Crystal  Space group  Case  Theory  Remark  Calculated E_gap [eV]  experiment
Na2TiCrS4  P2/m  -  HSE06 hybrid DFT  doubtful  1.35  -
BiGaO3  Cm  at 12 GPa  DFT (PBEsol)  -  1.87  -
NaAgSe  P63/mmc  -  LDA+SOC  -  0.00  -
CsYS2  R3m  -  HSE06 hybrid DFT  -  3.27  -
HgMgS2  P3m1  -  HSE06 hybrid DFT  -  1.80  -
Pt3Au2Cu  P-3m1  -0.5% uniaxial strain along [1-100]  r2SCAN+SOC  -  0.00  -
Hf3TiO8  C2/m  -  AM05  -  2.48  -
Sb2OSe2  Cmc21  -  r2SCAN0+SOC  -  1.31  -
3R-WS2  R3m  +4.5% shear strain between [1-100] and [11-20]  GFN1-xTB (tight binding)  -  1.82  unstrained WS2 (3R, R3m): optical gap = 2.07 eV
Pt3Al  I4/mcm  -  HSEsol+SOC  -  0.00  -
CuAlCl4  I-4  -  HSE06 hybrid DFT  -  4.63  CuAlCl4 (P-42c): optical gap = 4.3 eV (powder, diffuse reflectance edge)
spinel ZnGa2O4  Fd-3m  -  MN15-L  -  3.20  -
delafossite CuAlO2  R-3m  +2% biaxial strain in the (10-10) plane  r2SCAN-L  -  1.80  -
Fe6ZnGe  P4/mmm  -0.8% biaxial strain in the (001) plane  r2SCAN meta-GGA  -  0.00  -
PtCoO2  R-3m  at 5 GPa  HSE06 hybrid DFT  -  0.00  PtCoO2 (delafossite 3R, R-3m) at ambient pressure: band gap = 0 eV (metallic, no gap)
LuCuSi  P63mc  -  HSEsol  -  0.00  -
Ti2MoAu  Fm-3m  -  sX-LDA  -  0.00  -
CoGa2Se4  I-42m  +1.5% biaxial strain in the (001) plane, other dimensions held  DFT (PBEsol)  -  0.15  -
MgCu5  P6/mmm  -  HSE06 hybrid DFT  -  0.00  -
InAl3N2As2  P3m1  +1.2% shear strain between [1-100] and [11-20]  PBEsol+D3(BJ)  -  0.00  -
FrAu2CuSe2  C2/m  -  r2SCAN+D3(BJ)  -  1.53  -
La3YS6  P3m1  -1.5% biaxial strain in the (11-20) plane, other dimensions held  HSE06 hybrid DFT  -  3.00  -
HfSnGe2O8  Pmmm  -  evGW0@r2SCAN  -  3.64  -
Ti2Nb4C3  P-3m1  -  r2SCAN+SOC  -  0.00  -
Nb2TiMo3  Cmm2  -  HSE06 hybrid DFT  -  0.00  -
ScCu3Ga2O6  P-3m1  -  SCAN  -  1.30  -
RbIrS2  R-3m  -  LDA+SOC  -  1.02  -
LiThNSe  R-3m  -  optB88-vdW  -  1.71  -
Mg2STe  I-42d  at 3 GPa  HSE06 hybrid DFT  -  3.58  -
beta-TaNO  P21/c  +1.6% biaxial strain in the (010) plane  SG4  -  1.90  unstrained TaNO (P21/c): band gap = 2.5 eV (approximate value)
LuInO3  Imma  -  DD-PBE0  -  3.71  -
Ta3W6Nb2Mo  Immm  -  r2SCAN meta-GGA  -  0.00  -